{"compound": "rhombohedral perovskite LaGaO₃", "method": "LDA", "electron band mass [mₑ]": 0.50}
{"compound": "MgCd3Se3Te", "space_group": "Amm2", "method": "HSE06", "ΔEf [eV atom⁻¹]": -0.9}
{"compound": "tin lead cadmium telluride (Sn₂PbCdTe₄)", "space_group": "Cmmm", "method": "N12", "Voigt–Reuss–Hill shear modulus [GPa]": 20.03, "Hill-averaged Young's modulus [GPa]": 51.96, "ν_VRH": 0.297, "polycrystalline longitudinal elastic wave velocity vl [km s⁻¹]": 3.114, "polycrystalline shear wave velocity [km s⁻¹]": 1.674, "Debye characteristic temperature from elastic data [K]": 177.2}
{"compound": "intermetallic Ag₂Sn₃Pb", "space_group": "Pn3̄m", "system": "on the lattice of Cu2Sn3Pb", "method": "r2SCAN", "average nearest-neighbor distance ⟨dNN⟩ [Å]": 2.814, "average of the 8 shortest interatomic distances from the Ag site [Å]": 2.814}
{"compound": "zirconium palladium selenide (Zr₆PdSe₂)", "space_group": "P6̄2m", "method": "PBEsol", "elastic stiffness c33 [GPa]": 194.8, "elastic stiffness c44 [GPa]": 66.71, "ν_VRH": 0.300, "polycrystalline longitudinal elastic wave velocity vl [km s⁻¹]": 5.260, "polycrystalline shear wave velocity [km s⁻¹]": 2.811, "Debye characteristic temperature from elastic data [K]": 347.4}
{"compound": "BeGa2Te4", "space_group": "I-4", "system": "+2% biaxial strain in the (001) plane, other dimensions held", "method": "GLLB-SC", "mh* (harmonic average over directions) [mₑ]": 0.278}
{"compound": "tetragonal CaTiO₃ perovskite", "method": "TASK", "remark": "doubtful", "electron band mass [mₑ]": 0.86}
{"compound": "intermetallic Fe₅Sn₇", "space_group": "I4mm", "method": "PBEsol", "average volume per atom [Å^3/atom]": 18}
{"compound": "intermetallic CoPd₂Pt₄", "space_group": "R3m", "method": "EAM (force field)", "Voigt–Reuss–Hill shear modulus [GPa]": 66.94, "Hill-averaged Young's modulus [GPa]": 184.8, "elastic stiffness c11 [GPa]": 372.5, "elastic stiffness c12 [GPa]": 220.0, "elastic stiffness c13 [GPa]": 198.5, "elastic stiffness c33 [GPa]": 346.8}
{"compound": "vanadium gallium sulfide (V₂GaS₄)", "space_group": "I4₁/amd", "method": "EV93", "net spin moment [Bohr magnetons per atom]": 0.0}
{"compound": "In3CdBi", "space_group": "P21/m", "method": "HSE06", "average volume per atom [Å^3/atom]": 27}
{"compound": "magnesium cadmium selenide (Mg₂Cd₅Se₇)", "space_group": "R3m", "method": "PBEsol", "average volume per atom [Å^3/atom]": 28}
{"compound": "titanium nickel sulfide (Ti₃NiS₆)", "space_group": "R3̄", "system": "-3% uniaxial strain along [1-100]", "method": "AM05", "density of states N(E) averaged over approximately EF ± 0.2 eV [states/eV per atom]": 0.360}
{"compound": "ordered Mg₀.₂Zn₀.₈S₀.₆Se₀.₄", "space_group": "Imm2", "method": "HSE06", "Debye characteristic temperature from elastic data [K]": 314.2}
{"compound": "hafnium indium phosphide (Hf₂InP)", "space_group": "P6₃/mmc", "system": "-0.75% biaxial strain in the (0001) plane", "method": "r2SCAN", "average volume per atom [Å^3/atom]": 20}
{"compound": "C₃I₃N₃", "space_group": "R3̄c", "system": "at 1.5 GPa", "method": "HSE06+D3", "cell length a [Å]": 7.747, "lattice parameter c [Å]": 21.38, "crystal density [g/cm3]": 4.113, "average nearest-neighbor distance ⟨dNN⟩ [Å]": 1.576, "shortest C–neighbor distance in the first coordination shell [Å]": 1.328, "distance from carbon to the furthest atom in its first coordination sphere [Å]": 1.328}
{"compound": "intermetallic WPd₄", "space_group": "R3̄m", "method": "PBEsol", "elastic stiffness c33 [GPa]": 396.9, "elastic stiffness c44 [GPa]": 68.68, "ν_VRH": 0.395, "polycrystalline longitudinal elastic wave velocity vl [km s⁻¹]": 4.612, "polycrystalline shear wave velocity [km s⁻¹]": 1.919, "Debye characteristic temperature from elastic data [K]": 263.6}
{"compound": "calcium chromium fluoride (CaCrF₆)", "space_group": "R3̄", "method": "r2SCAN", "remark": "doubtful: two programs disagree under PBEsol", "cell length a [Å]": 5.279, "lattice parameter c [Å]": 14.23, "expt.": "a = 5.336, c = 14.153 Å"}
{"compound": "copper titanium telluride (CuTi₂Te₄)", "space_group": "C2/m", "method": "PBEsol", "compression modulus [GPa]": 63}
{"compound": "NiSbO2", "space_group": "C2221", "system": "no spin", "method": "r2SCAN", "average volume per atom [Å^3/atom]": 13}
{"compound": "calcium platinum boride (CaPt₃B)", "space_group": "P4mm", "method": "PET-OMat-S (machine-learned potential)", "ΔEf [eV atom⁻¹]": -0.7}
{"compound": "lithium tin oxide (Li₂SnO₃)", "space_group": "Cmc2₁", "method": "MACE-MPA-0 (machine-learned potential)", "Voigt–Reuss–Hill shear modulus [GPa]": 27.14, "Hill-averaged Young's modulus [GPa]": 69.81, "ν_VRH": 0.286, "polycrystalline longitudinal elastic wave velocity vl [km s⁻¹]": 4.749, "polycrystalline shear wave velocity [km s⁻¹]": 2.599, "Debye characteristic temperature from elastic data [K]": 372.4}
{"compound": "intermetallic Pd₂Cd", "space_group": "C2/m", "system": "on the lattice of Pd2In", "method": "BEEF-vdW", "density of states N(E) averaged over approximately EF ± 0.2 eV [states/eV per atom]": 0.414}
{"compound": "ScBiSb₂S₃Te₃", "space_group": "Pm", "method": "PET-MAD-S 1.6+D3(BJ) (machine-learned potential)", "ΔEf [eV atom⁻¹]": -0.6}